First-principles data

NaCaBe$_{2}$(BO$_{3}$)$_{2}$F (#9) by r²SCAN => G 57 GPa, modulus of elasticity 138 GPa
CoNbTe$_{2}$ (#14) by r²SCAN+rVV10 => formation energy from the elements -0.4 eV/atom
MnZnGe (#129) by r²SCAN => volume per atom 16 Å^3/atom
Mg$_{2}$Si$_{5}$N$_{8}$ (#9) by the RPA on the volume (on r²SCAN's orbitals) => RPA atomic volume 11.27 Å^3/atom
rock salt strontium oxide (#225) by r²SCAN => ρ$_{calc}$ 5.01 g cm⁻³, signed distance to the hull of all other phases (positive above) -830 meV atom⁻¹, atomisation energy per atom 5.29 eV/atom; vs expt.: density 5.009 g/cm³ (298 K), cohesive energy 5.18 eV per atom (with the zero-point motion left in, extrapolated to 0 K, from enthalpies of formation and atomisation)
Ru2O5 (C2/c), (301) surface by r²SCAN => vacuum work function 6.3 eV
CaMn$_{16}$O$_{32}$ (#1) by r²SCAN+U => ρ$_{calc}$ 4.37 g cm⁻³, signed distance to the hull of all other phases (positive above) 13 meV atom⁻¹
ZnAlSbTe (P3m1) by r²SCAN+rVV10 => G 28 GPa, modulus of elasticity 72 GPa